[r²SCAN] ZnCd2Se3 (space group P3m1), -1% uniaxial deformation along [0001] (remark: without LO-TO splitting): top zone-centre optical mode = 233 cm^-1
[MACE-MPA-0 (machine-learned potential)] L12 TiCo3 (remark: without LO-TO splitting): top zone-centre optical mode = 282 cm^-1
[GGA-PBEsol] BaZrO3 (space group Cmmm) (remark: without LO-TO splitting): top zone-centre optical mode = 675 cm^-1; vs measured: BaZrO3 (cubic perovskite, Pm-3m): highest zone-centre phonon = 520 cm⁻¹ (ceramic, IR spectroscopy)
[HSE] Rb4Sr4AsPBi2 (space group I4mm), using the Cs4Sr4AsPBi2 cell parameters (remark: without LO-TO splitting): top zone-centre optical mode = 182 cm^-1
[r²SCAN] ScIn2AuO6 (space group P-1) (remark: without LO-TO splitting): top zone-centre optical mode = 658 cm^-1
[EAM (force field)] Ti2TaMo3 (space group P4mm) (remark: without LO-TO splitting): top zone-centre optical mode = 261 cm^-1
[HSE06+D3(BJ)] ZrS3 (space group P2_1/m), -1.5% uniaxial deformation along [010] (remark: without LO-TO splitting): top zone-centre optical mode = 555 cm^-1; vs measured: unstrained ZrS3 (P21/m): highest zone-centre phonon = 525 cm⁻¹ (Raman)
[HSE] SnPb2CGe2 (space group I-4m2), +1.8% shear strain between [001] and [110] (remark: without LO-TO splitting): top zone-centre optical mode = 434 cm^-1
[r²SCAN] K2Li2SnTe4 (space group Fmm2), +2.4% (001) biaxial strain (remark: without LO-TO splitting): top zone-centre optical mode = 342 cm^-1
[GGA-PBEsol] AgAlSiS4 (space group I-4), -0.5% biaxial strain in the (001) plane (remark: without LO-TO splitting): top zone-centre optical mode = 517 cm^-1
[PET-OMat-S (machine-learned potential)] layered antiperovskite Li7O2Br3 (remark: without LO-TO splitting): top zone-centre optical mode = 569 cm^-1
[GGA-PBEsol] V10InGa (space group C2/m) (remark: without LO-TO splitting): top zone-centre optical mode = 335 cm^-1
[HSE] Na2SnGeCl6 (space group R3), on the lattice of Na2SnGeBr6 (remark: doubtful: a control may not isolate what it is meant to, or may not be quite as described; without LO-TO splitting): top zone-centre optical mode = 312 cm^-1
[r²SCAN] KS8 (space group I4/mmm) (remark: without LO-TO splitting): top zone-centre optical mode = 702 cm^-1
[GGA-PBEsol] Ag2HfCl6 (space group R-3) (remark: without LO-TO splitting): top zone-centre optical mode = 326 cm^-1
[SevenNet-l3i5 (machine-learned potential)] TiCu3Al4 (space group P4/mmm) (remark: doubtful: it relaxed to a cell whose proportions differ from the given one's by over 8%; without LO-TO splitting): top zone-centre optical mode = 314 cm^-1